DFT results

crystal; space group; case; functional; remark; atomic volume [Å^3/atom]; observed
Si2CGe; P-4m2; ε_[100] = -3%, uniaxial; GFN1-xTB (tight binding); -; 16.1; -
NaGaBiI; P63mc; -; GGA-PBE; -; 45.2; -
InAl2P3; Pmm2; ε_[010] = +1%, uniaxial; r²SCAN; -; 22.2; -
Hf3SnO8; P2/m; pressure: 3 GPa; PET-MAD-S 1.6 (machine-learned potential); -; 12.3; -
Hf2TiO6; P-3m1; -; GGA-PBEsol; -; 10.1; -
rhombohedral LaAlO3; R-3c; +2.4% uniaxial strain along [1-100]; MACE-MPA-0 (machine-learned potential); -; 11.3; unstrained LaAlO3 (R-3c): volume 11.05 Å³/atom (diffraction)
BeZn2Se3; Immm; -; LDA; -; 17.0; -
Li2SbNbO6; R-3; -; GGA-PBE; -; 11.0; -
Pb2OS; P-4m2; -; rVV10; -; 23.6; -
hexagonal diamond Si; -; -; CHGNet 0.3.0 (machine-learned potential); -; 20.3; Si (Fd-3m): volume 20.02 Å³/atom (diffraction)
MoSTe; P3m1; +1.5% biaxial strain in the (0001) plane; rev-vdW-DF2; -; 22.0; -
Na6CrO5; Cmcm; -; PBE+U; -; 12.8; -
In2AlN2As; Imm2; -; LDA; -; 16.8; -
Li3In2; R-3m; -; LAK; -; 19.7; volume 19.18 Å³/atom (diffraction)
MgCu2VO4; P-6m2; (0001) plane strained biaxially by -1.5%; PET-OMAD-S (machine-learned potential); -; 10.9; -
zinc-blende GaP; F-43m; pressure: 4 GPa; PBE+D3(BJ); -; 19.5; GaP (F-43m) at ambient pressure: volume 20.24 Å³/atom (diffraction)
Au5Al; R32; -; PET-OMat-S (machine-learned potential); -; 17.5; -
bunsenite (NiO); -; -; rVV10; not the ground state; 9.6; volume 9.11 Å³/atom (diffraction)
fcc Sb; -; -; PET-OMAD-S (machine-learned potential); -; 26.2; volume 24.49 Å³/atom (diffraction)
BaCaTi2O6; Fm-3m; -; MACE-MPA-0+D3(BJ) (machine-learned potential); -; 12.2; -
Ba2SiVS6; P-3m1; -; GGA-PBE; -; 22.7; -
GaAlNP; Pmm2; -; PET-OMat-S (machine-learned potential); -; 15.5; -
ordered CsBr0.5I0.5; P4/mmm; (001) plane strained biaxially by -1.5%; GGA-PBE; -; 45.3; -
rutile MgF2; -; (001) plane strained biaxially by -1.6%; GGA-PBE; -; 11.0; unstrained MgF2 (P42/mnm): volume 10.87 Å³/atom (diffraction)